First-principles data

tetragonal ordered Hf$_{0.5}$Ti$_{0.5}$GeO$_{4}$ (space group I$\bar{4}$) / PBE0 / calculated VBM–CBM gap: 5.13 eV
orthorhombic ordered Ta$_{0.5}$Nb$_{0.5}$N (space group Imm2), (1 0 0) slab, 7.2 Å film / optB88-vdW / work function φ: 5.00 eV
CsCl-type LaHg (space group Pm-3m), (110) surface, 5.5 Å film / GGA-PBEsol / surface energy: 1.15 J/m2
orthorhombic ordered Hf$_{0.5}$Zr$_{0.5}$H$_{2}$ (space group Imma), neutral O at an interstitial site, 24-atom cell / r²SCAN / N(E) within ~0.4 eV of E$_{F}$: 0.225 states/eV per atom
Hf3ZrO8 (space group P-42m), neutral Hf vacancy (site 1 of 2), 24-atom cell, from the pure elements / GGA-PBEsol / energy of formation: 16.75 eV
cubic Cs₂TaCl₆ (space group No. 225), (111) surface plane, film thickness 6.1 Å / r²SCAN / N(E) within ~0.2 eV of E$_{F}$: 1.060 states/eV per atom
rhombohedral PbSnNi$_{3}$S$_{2}$ (space group R$\bar{3}$m) / r²SCAN / volume: 17.0 A^3/atom
Ta2NbC3 (space group I4/mmm), (001) surface, 13.5 Å film / GGA-PBEsol / work function φ: 3.73 eV
rhombohedral ordered AlP$_{0.4}$As$_{0.6}$ (space group R3m), Zn-for-Al substitution (site 3 of 5), 1 in 15 / GGA-PBEsol (remark: doubtful: it relaxed to a cell whose proportions differ from the given one's by over 8%) / substitution energy E$_{sub}$: 1.23 eV
pyrite-type gold diantimonide, Bi-for-Sb substitution, 1 in 16 / r²SCAN / N(E) within ~0.4 eV of E$_{F}$: 0.404 states/eV per atom
CuTiGe (space group Cmcm), (100) surface, 3.8 Å film / GGA-PBE / work function φ: 4.18 eV
InBSbAs (space group P3m1), neutral Sb-on-As antisite, 36-atom cell, from the pure elements / GGA-PBE / energy of formation: 0.96 eV
low cristobalite (silica), (0 0 1) slab, 5.3 Å film / GGA-PBE / mean NN distance: 1.576 Å / film thickness (nucleus to nucleus): 4.358 Å / shortest interatomic distance d$_{min}$: 1.525 Å
HfN (space group P63/mmc), (10-10) surface, 8.2 Å film / GGA-PBE / calculated VBM–CBM gap: 0.00 eV; vs expt.: bulk HfN (Fm-3m): band gap 0 eV (a metal, no gap)
Pt3SeS5 (space group P3m1), neutral S-on-Se antisite, 36-atom cell, from the pure elements / PBE+D3(BJ) / energy of formation: -0.23 eV
CdMg2ZnTe4 (space group Cm), In substituting for Mg (site 2 of 2), 12.5% In / r²SCAN / unit cell dimension a: 16.83 Å / lattice constant b: 4.522 Å / lattice constant c: 7.924 Å / average bond length at the dopant site (4 nearest neighbors): 2.947 Å / change in cell volume per atom: 1.258 %